DFT results

According to SevenNet-0 (machine-learned potential), CsLaAl₂Ge₂ (cesium lanthanum aluminum germanide) in Pmm2 has a lowest q = 0 optical phonon frequency ν_opt (minus sign if imaginary) of 15.55 cm^-1.
At the PBE level, Heusler LiAg₂Sn shows a lowest q = 0 optical phonon frequency ν_opt (minus sign if imaginary) of 80.64 cm^-1.
At the PET-MAD-S 1.6 (machine-learned potential) level, ZrPd4AuZn2 in R-3m shows a lowest q = 0 optical phonon frequency ν_opt (minus sign if imaginary) of 40.87 cm^-1.
According to LDA, wurtzite AlAs in P6₃mc (-3% isotropic strain within the (0001) plane) has a lowest q = 0 optical phonon frequency ν_opt (minus sign if imaginary) of 64.20 cm^-1 and an average electronic part of the relative permittivity of 9.400. Measurements on unstrained AlAs (phase not stated) find an electronic permittivity of 8.16 (printed as refractive index squared).
According to PBE, SrY₂SnO₆ (strontium yttrium tin oxide) in R32 has a lowest q = 0 optical phonon frequency ν_opt (minus sign if imaginary) of -166.4 cm^-1.
At the PBEsol level, SnO₂ (tin oxide) in Fd-3m shows a lowest q = 0 optical phonon frequency ν_opt (minus sign if imaginary) of -124.7 cm^-1 and an average electronic part of the relative permittivity of 2.703. Experiment gives SnO2 (P42/mnm) an electronic permittivity of 4.05 (average over crystal directions).
At the PBEsol level, ZrVN₂ (zirconium vanadium nitride) in P-3m1 shows a lowest q = 0 optical phonon frequency ν_opt (minus sign if imaginary) of 183.9 cm^-1.
According to SevenNet-0 (machine-learned potential), CuAlO₂ (copper aluminum oxide) in R3m has a lowest q = 0 optical phonon frequency ν_opt (minus sign if imaginary) of 66.79 cm^-1.
According to r²SCAN, WN₂ (tungsten nitride) in P-6m2 (+2% strain along the [1-100] axis, no transverse cell relaxation) has a lowest q = 0 optical phonon frequency ν_opt (minus sign if imaginary) of 547.0 cm^-1, an average electronic part of the relative permittivity of 13.46 and a mean long-wavelength refractive index of 3.668.
At the PET-OMat-S (machine-learned potential) level, In₃Ga₄P₇ (indium gallium phosphide) in R3m shows a lowest q = 0 optical phonon frequency ν_opt (minus sign if imaginary) of 34.77 cm^-1.
At the PBEsol level, ordered AcZn₀.₅Hg₀.₅ in Fm-3m shows a lowest q = 0 optical phonon frequency ν_opt (minus sign if imaginary) of 64.91 cm^-1.
According to MACE-MPA-0 (machine-learned potential), ordered InAl₀.₅Ga₀.₅Se₃ in P1 has a lowest q = 0 optical phonon frequency ν_opt (minus sign if imaginary) of 36.75 cm^-1.
According to PET-MAD-S 1.6 (machine-learned potential), Mg₄As₂O₉ in P-3c1 has a lowest q = 0 optical phonon frequency ν_opt (minus sign if imaginary) of 99.37 cm^-1.
According to r²SCAN, RbCdSb in P4/nmm (+1.2% biaxial strain in the (001) plane) has a lowest q = 0 optical phonon frequency ν_opt (minus sign if imaginary) of 40.35 cm^-1.
According to PBEsol, a free-standing 2D crystal of WS₂ (tungsten sulfide) (biaxial in-plane strain ε = -1%) has a lowest q = 0 optical phonon frequency ν_opt (minus sign if imaginary) of 297.1 cm^-1.
According to PBE, ordered Zr₀.₅Ti₀.₅O₂ in I-4m2 (-1.6% isotropic strain within the (001) plane) has a lowest q = 0 optical phonon frequency ν_opt (minus sign if imaginary) of -99.62 cm^-1 and an average electronic part of the relative permittivity of 5.547.
According to PBEsol, AgAu₃Se₂ (silver gold selenide) in R-3m has a lowest q = 0 optical phonon frequency ν_opt (minus sign if imaginary) of 45.10 cm^-1.
According to PET-OMat-S (machine-learned potential), ordered SnS₀.₅Se₀.₅ in R-3m has a lowest q = 0 optical phonon frequency ν_opt (minus sign if imaginary) of -41.96 cm^-1.
According to PBEsol, AcN (actinium nitride) in P6₃mc has a lowest q = 0 optical phonon frequency ν_opt (minus sign if imaginary) of 60.22 cm^-1.
At the PBEsol level, ordered CoGe₀.₅Si₀.₅ in P2₁ shows a lowest q = 0 optical phonon frequency ν_opt (minus sign if imaginary) of 121.1 cm^-1.
According to SevenNet-l3i5 (machine-learned potential), CaMg₂As₂ (calcium magnesium arsenide) in P-3m1 has a lowest q = 0 optical phonon frequency ν_opt (minus sign if imaginary) of 100.0 cm^-1.
At the LDA level, ordered Sn₀.₅Si₀.₅O₂ in Cmmm (+0.8% isotropic strain within the (100) plane) shows a lowest q = 0 optical phonon frequency ν_opt (minus sign if imaginary) of 140.0 cm^-1 and an average electronic part of the relative permittivity of 4.080.
At the PET-OMat-S (machine-learned potential) level, TaP (tantalum phosphide) in P-6m2 shows a lowest q = 0 optical phonon frequency ν_opt (minus sign if imaginary) of 337.2 cm^-1.
At the PET-OMat-S (machine-learned potential) level, the Nb-Ru-Co-Ni compound Nb₃Ru₆Co₂Ni in Pmm2 shows a lowest q = 0 optical phonon frequency ν_opt (minus sign if imaginary) of 96.62 cm^-1.